- SnAg3, (100)-oriented slab, film thickness ca. 9 Å, Miller–Bravais indices {11-20} in the hexagonal parent, Au substitution at the outermost Ag positions: r2SCAN computed bandgap energy 0.0 eV
- TaZn3 in P63/mmc, (10-11) surface, 9.4 Å film: HSE06 computed bandgap energy 0.0 eV
- (010)-oriented Fe5As surface in Cmmm, film 5.9 angstroms in thickness: HSE06 computed bandgap energy 0.0 eV
- LaTiO3 in C2/m: LDA computed bandgap energy 0.0 eV [experiment: LaTiO3 (Pnma): band gap = 0.2 eV (300 K, optical conductivity)]
- (11-20)-oriented HgK2Cs2Sb2 surface in R-3m, film 6.1 angstroms in thickness: HISS computed bandgap energy 1.3 eV
- sodium tetrathiotantalate in I-42m: HSE06 computed bandgap energy 3.8 eV
- CaB2SnO6 in R-3: HISS computed bandgap energy 7.2 eV
- (010)-oriented IrZr2P surface in P21/m, film 3.8 angstroms in thickness: PBEsol computed bandgap energy 0.0 eV
- AsP3 in Pm, two-dimensional crystal, 1L nanosheet: r2SCAN computed bandgap energy 2.0 eV
- BaSrGe3 in Cmcm, (001) surface, 10.5 Å film: r2SCAN computed bandgap energy 0.0 eV
- Ta4N5, (100) film, about 14 Å thick, with C for the outermost N: HSEsol computed bandgap energy 0.0 eV
- NbSe2Cl2 in P-1, sheet, 2 layers: HSE12s computed bandgap energy 2.0 eV